Computed values

Formula & Space group & Theory & Magnetic moment per atom [Bohr magnetons per atom] & expt. \\
\hline
CeUCu$_2$As$_2$O$_2$ & P4mm, no. 99 & r2SCAN & 0.3 & - \\
Ca-Mg-Ni compound Ca$_8$Mg$_2$Ni & C2/m, no. 12 & r2SCAN & 0.0 & - \\
half-Heusler MnPdSb & F$\bar{4}$3m, no. 216 & r2SCAN & 1.4 & saturation moment per atom 1.32 μB (C1b) \\
V-Pd-Al compound VPd$_9$Al$_2$ & P4/mmm, no. 123 & r2SCAN & 0.0 & - \\
rubidium lithium silver fluoride (Rb$_2$LiAgF$_6$) & Fm$\bar{3}$m, no. 225 & r2SCAN & 0.0 & - \\
trippkeite As$_2$CuO$_4$ & - & r2SCAN & 0.1 & saturation moment per atom 0.15 μB (tetragonal trippkeite (schafarzikite type), 1.85 K, SQUID magnetization) \\
La-Fe-Ni compound LaFe$_2$Ni$_3$ & P6/mmm, no. 191 & r2SCAN & 1.2 & - \\
At$_4$EuO$_{12}$Pd & C2, no. 5 & r2SCAN & 0.4 & - \\
KIrF5 & C2/c & r2SCAN & 0.0 & - \\
GeH$_2$Pa$_2$Sb & P$\bar{3}$m1, no. 164 & r2SCAN & 0.0 & - \\
Nb-Fe-Rh compound Nb$_2$FeRh$_5$ & Pbam, no. 55 & r2SCAN & 0.0 & - \\
TiNiRhGe & I-4m2 & r2SCAN & 0.2 & - \\